Calculated properties

GeZr2TiO8 (space group Pmm2), with the lattice vectors of HfZr2TiO8 | DFT-PBE | theoretical min. direct gap 1.717 eV
PbGeO2 (space group P4/nmm) | DFT (LDA) (remark: doubtful: it includes the strain energy of another functional's geometry) | ΔHf -1.17 eV per atom
alpha-aluminum arsenate, (0001) in-plane biaxial strain of +3%, no out-of-plane cell relaxation | WC | theoretical min. direct gap 3.564 eV
BaSnHf2O6 (space group Pmm2) | SevenNet-0 (machine-learned potential) | average volume per atom 14.8 Å3/atom
MoMn (space group Cmmm), uniaxial strain ∥ [100]: -0.5% | DFT-PBEsol | theoretical energy band gap 0.00 eV
PbB2GeO6 (space group R-3), -0.5% biaxial strain in the (0001) plane | DFT-PBE | average volume per atom 11.4 Å3/atom
Sc2AlInN4 (space group Pmm2), -2.4% (001) biaxial strain | DFT-PBEsol | harmonic mean of the directional hole effective masses 0.594 m₀ | strain energy per atom 19.16 meV per atom | ⟨σ∥⟩ (tension positive) -11.84 GPa
SnPbSi2O8 (space group Imm2), at 5 GPa | DFT-PBEsol | electron effective mass m* 0.24 m₀
Ga4Al2Sb2PN3 (space group Pm), +2.4% uniaxial strain along [001] | DFT-PBEsol | density of electronic states g(E) within roughly 0.4 eV on either side of the Fermi level 0.224 states/eV per atom | axial stress under uniaxial loading (tensile positive) 2.851 GPa
Sr2ScNbO6 (space group P4/mmm) | DFT-PBEsol | theoretical min. direct gap 0.870 eV
CoNiSi2P2 (space group R3m) | MACE-MPA-0 (machine-learned potential) | bulk modulus B0 161 GPa
La2MgGe3Si3 (space group Amm2) | SevenNet-0 (machine-learned potential) (remark: doubtful: it relaxed to a cell whose proportions differ from the given one's by over 8%) | average volume per atom 22.6 Å3/atom
bcc titanium | DFT (LDA) | density of electronic states g(E) within roughly 0.2 eV on either side of the Fermi level 2.024 states/eV per atom | average electron speed at the Fermi level 3.295 10⁵ m/s | C11 108.2 GPa | C12 125.1 GPa | C44 33.77 GPa
InGaN2 (space group P4/mmm) | DFT-PBE | C44 135.3 GPa
InAlPSb (space group P-4m2) | PBEsol+D3(BJ) | lowest optical-branch frequency at the BZ center (negative for an imaginary mode) 42.82 cm-1
Ru3Pt (space group P-6m2), -1.5% (0001) biaxial strain | PET-MAD-S 1.6 (machine-learned potential) | strain energy per atom 10.88 meV per atom | ⟨σ∥⟩ (tension positive) -8.669 GPa
body-centered cubic nickel | DFT-PBE | average volume per atom 11.0 Å3/atom [lab value: Ni (Fm-3m): volume = 10.94 Å³/atom (diffraction)]
WMo2CrN4 (space group P3m1) | MACE-MPA-0 (machine-learned potential) | average volume per atom 9.7 Å3/atom
La2ScAlO6 (space group P4/mmm) | DFT-PBE | theoretical energy band gap 2.95 eV
AgCuMg2 (space group P4/mmm) | PBE+D3 | density of electronic states g(E) within roughly 0.2 eV on either side of the Fermi level 0.286 states/eV per atom | average electron speed at the Fermi level 11.57 10⁵ m/s
zircon (ZrSiO4) | DFT-PBEsol | electron effective mass m* 3.07 m₀
GeVCSn (space group P-4m2) | PET-OMat-S (machine-learned potential) (remark: without LO-TO splitting) | highest phonon wavenumber at q = 0 (without LO–TO splitting) 602 cm-1
GeS (germanium monosulfide), free-standing 2D crystal, +1.5% uniaxial strain along the shortest lattice vector | DFT-r2SCAN | ionization energy 5.31 eV
CuCo (space group P-6m2), on the lattice of RhCo | DFT-PBE | Drude ħω_p (c-axis component) 5.720 eV | direction-averaged ρλ 7.478 10⁻¹⁶ Ω m² | resistivity–mean free path product in the basal plane 6.713 10⁻¹⁶ Ω m² | ρ0λ along c 9.681 10⁻¹⁶ Ω m²
PdNiSi (space group P-62m) | AM05 | density of electronic states g(E) within roughly 0.2 eV on either side of the Fermi level 0.245 states/eV per atom
Sc2BaSnO6 (space group R3) | MACE-MPA-0 (machine-learned potential) | lowest optical-branch frequency at the BZ center (negative for an imaginary mode) 92.94 cm-1
Ta2Nb2CN3 (space group P4/mmm) | PET-OMat-S (machine-learned potential) | Voigt–Reuss–Hill shear modulus 98.07 GPa | Hill Young's modulus EH 265.1 GPa | C11 600.4 GPa | C12 142.4 GPa | C13 146.7 GPa | C33 602.6 GPa
Ta6CP5 (space group P2/m) | SevenNet-l3i5 (machine-learned potential) | average volume per atom 15.5 Å3/atom
Cs2AgBiBr6 (cesium silver bismuth bromide) (space group Fm-3m) | DFT-PBE | average volume per atom 37.9 Å3/atom
ZnIn2Te4 (space group I-4) | PET-OMAD-S (machine-learned potential) | average volume per atom 32.6 Å3/atom
InB4Sb5 (space group Cm) | PET-OMat-S (machine-learned potential) | Voigt–Reuss–Hill shear modulus 50.04 GPa | Hill Young's modulus EH 123.2 GPa
Pt3TeS2Se3, free-standing 2D crystal, +2% in-plane biaxial strain | rSCAN | theoretical energy band gap 1.42 eV